Simulation summary

moganite (O2Si), uniaxially strained by -1.5% along [100] / r²SCAN / volume: 12.5 Å³/atom [measured: unstrained O2Si (C2/c): volume = 12.67 Å³/atom (298 K, diffraction)]